Within r2SCAN, a neutral Sc vacancy (site 1 of 6) in triclinic MgSc3N (space group P1) (30-atom cell) is found to have a density of states within about 0.4 eV of the Fermi energy of 0.885 states/eV per atom.
Within HSE06+D3(BJ), a substitutional C impurity at the Se site in 2H β-GaSe (1 in 16) is found to have a theoretical maximum bandgap in the neighbourhood of the Fermi energy of 1.151 eV and a theoretical energy separation between the highest filled and lowest empty states of 0.770 eV. Measurements on undoped GaSe (P63/mmc) find a band gap of 2.01 eV (295 K, photoluminescence peak).
a (010)-oriented monoclinic CaYO4 surface (space group Cm) (3.7 Å film) was studied in HSE06 (remark: doubtful: it includes the strain energy of another functional's geometry), where its surface energy equals 0.93 J/m^2.
Within r²SCAN+rVV10, neutral Pb on the Se site in tetragonal Pb7S5Se2 (space group I4/mmm) (28-atom cell, from the pure elements) is found to have an E_form of 2.37 eV.